Computed values

crystal, symmetry, system, functional, remark, result, experimental value
monoclinic InAlO₃, "Cc, monoclinic", "(010) slab, 12.1 Å thick film", PBE, -, calculated minimum direct band gap 2.175 eV, -
hexagonal Ti₂OS₂, "P6̄m2, hexagonal", "(112̄0) slab, 6.7 Å thick film", PBE, -, vacuum work function 4.0 eV, -
B1 ScN, -, -, PBE, -, volume 11 Å^3/atom, volume 10.94 Å³/atom (diffraction)
trigonal CdSiCS, "P3m1, trigonal", -, HSE06, -, calculated minimum direct band gap 1.773 eV, -
monoclinic Sb₃AsO₆, "P2₁, monoclinic", -, PBE+D3(BJ), -, ρ 5.364 g/cm^3; mean nearest-neighbour distance 1.936 angstrom; b lattice parameter 13.48 angstrom; cell length c 5.628 angstrom; conventional unit-cell parameter β 94.16 °; mean interatomic distance between arsenic and its 3 nearest neighbouring atoms 1.834 angstrom, -
NbWTeS3, -, sheet, LDA, -, mean nearest-neighbour distance 2.458 angstrom; distance between the outermost atomic planes 3.600 angstrom; unit-cell parameter a 3.183 angstrom; b lattice parameter 5.717 angstrom; mean interatomic distance between sulfur and its 3 nearest neighbouring atoms 2.408 angstrom; mean interatomic distance between tellurium and its 3 nearest neighbouring atoms 2.802 angstrom, -
orthorhombic CsAlBr₄, "Pnma, orthorhombic", "(001) slab, 15.4 Å thick film", PBE, -, γ_surf 0.0 J/m2, -
hexagonal NbSSe, "P6₃mc, hexagonal", "ultrathin sheet, 4 layers thick", LDA, doubtful, vacuum work function 5.9 eV, -
zinc-blende InP, F-43m, "(110) surface, 12.6 Å film", LDA, -, E_vac − E_CBM 4.5 eV, "electron affinity 4.38 eV (single crystal, (110) face, photoelectric threshold minus gap)"
orthorhombic WMo, "Cmmm, orthorhombic", "(100) slab, 11.0 Å thick film", EAM (force field), -, γ_surf 2.8 J/m2, -
tetragonal SiO₂, "I4̄, tetragonal", "(110) slab, 6.3 Å thick film", PBE, -, E_vac − E_CBM 4.7 eV, SiO2 (amorphous): electron affinity 0.9 eV (298 K)
NiPO3, C2/m, -, LDA, not the ground state, magnetic moment 0.4 μ_B/atom, -
trigonal Ir₂ZnSi₂, "P3̄m1, trigonal", "neutral vacancy on the iridium sublattice, vs. pure elements, 30 atoms/cell", PET-OMat-S (machine-learned potential), -, ΔEf 1.4 eV, -
tetragonal TiNbN₂, "I4₁/amd, tetragonal", -, PBE, -, DOS near EF (about ±0.2 eV) 0.451 states/eV per atom, -
TiSi2-type TiGe₂, -, "(100) slab, 7.6 Å thick film", PBE, -, γ_surf 1.5 J/m2, -
tetragonal NiAl₄, "I4/m, tetragonal", "(001) slab, 7.7 Å thick film", PBE, -, γ_surf 0.8 J/m2, -
Ni2GeSi, P21/m, -, RPBE, -, DOS near EF (about ±0.2 eV) 0.289 states/eV per atom, -
NiO, Fm-3m, "Li substituting for Ni, 12.5% Li", r²SCAN, not the ground state; doubtful, max. atomic spin moment ms 1.592 μ_B, -
tetragonal Nb₂Cr₂CN, "P4mm, tetragonal", -, PBEsol, without LO-TO splitting, highest optical phonon frequency at Γ 643 cm^-1, -
rhombohedral CoFe, "R3̄m, rhombohedral", -, PBEsol, -, unit-cell parameter a 2.497 angstrom; cell length c 12.09 angstrom; ρ 8.761 g/cm^3; mean nearest-neighbour distance 2.477 angstrom; minimum nearest-neighbour distance 2.477 angstrom, "CoFe (wairauite, Pm-3m): density 8.23 g/cm³ (calculated from X-ray cell)"
monoclinic FeTi₂S₄, "C2/m, monoclinic", "(001) slab, 5.1 Å thick film", AM05, doubtful, vacuum work function 5.0 eV, -
rhombohedral Sb₂Se₂Te, "R3m, rhombohedral", -, r2SCAN+D4, -, calculated minimum direct band gap 0.325 eV, -
orthorhombic Pt₂SiGe, "Pmc2₁, orthorhombic", "(010) slab, 6.1 Å thick film", PBE, -, DOS near EF (about ±0.2 eV) 0.572 states/eV per atom, -
orthorhombic Hf₃ZrO₈, "Pmm2, orthorhombic", "neutral vacancy on the oxygen sublattice (site 2 of 6), vs. pure elements, 24 atoms/cell", optB86b-vdW, doubtful: it includes the strain energy of another functional's geometry, ΔEf 6.6 eV, -